Crystal	Symmetry	System	Theory	Result	experiment
Pb3BeSSe3	Cm, #8	-	MACE-MPA-0 (machine-learned potential)	G_H 8.50 GPa; VRH-averaged elastic modulus E 22.43 GPa; Voigt-Reuss-Hill Poisson ratio ν_VRH 0.319; longitudinal wave velocity of the polycrystalline aggregate 2.216 km s⁻¹; speed of sound (shear waves, polycrystal) 1.143 km s⁻¹; Debye temperature (elastic) 124.4 K	-
RbAg3I6	Cmmm, #65	at a pressure of 1.5 GPa	DFT-r2SCAN	cell volume per atom 35.4 Å³ per atom	-
W2Pt2AlCu	P21/m	-3% biaxial strain in the (001) plane	EAM (force field)	strain energy E_s 9.749 meV atom⁻¹; mean in-plane stress σ_∥ (positive = tensile) -3.810 GPa	-
Ar	P6_3/mmc, #194	at a pressure of 8 GPa	HSE06+D3	calculated lowest direct bandgap 11.28 eV	Ar (Fm-3m) at ambient pressure: band gap = 14.2 eV (exciton series limit in absorption and reflection)
Ca2LaYAl4Si4	C2/m, #12	-	DFT-r2SCAN	cell length a 18.90 Å; b lattice parameter 4.177 Å; lattice constant c 7.251 Å; crystal density 3.318 g/cm3; mean nearest-neighbour distance 2.673 Å; conventional unit cell angle β 112.6 degrees	-
Ca2PtZn2	Immm, #71	-	DFT-PBEsol	cell volume per atom 21.0 Å³ per atom	-
Mg4Ta2Pd3Ir3	P4/mmm	-	optPBE-vdW	cell volume per atom 16.0 Å³ per atom	-
TaNbVN3	P3m1, #156	biaxially strained by +0.5% in the (0001) plane	PET-OMAD-S (machine-learned potential)	cell volume per atom 10.0 Å³ per atom	-
Mg2Zn2SSe3	R3m, #160	-	DFT-r2SCAN	crystal density 3.956 g/cm3; mean nearest-neighbour distance 2.462 Å; cell length a 4.043 Å; lattice constant c 39.88 Å; mean Mg-site bond distance (CN = 4) 2.517 Å	-
NdBr3	Cmcm, #63	-	HSE06+D3(BJ)	maximum site-projected spin moment 2.849 μB	-
YFe3Ni2	P6/mmm, #191	-	PBEsol+DMFT	largest paramagnetic-state d-shell local moment at long times 1.655 μB; max. d-shell μ_inst 2.289 μB; quasiparticle mass renormalization 3.257	-
Mn2Fe2Ge2N	C2/m, #12	-	MACE-MPA-0 (machine-learned potential)	formation enthalpy -0.08 eV/atom	-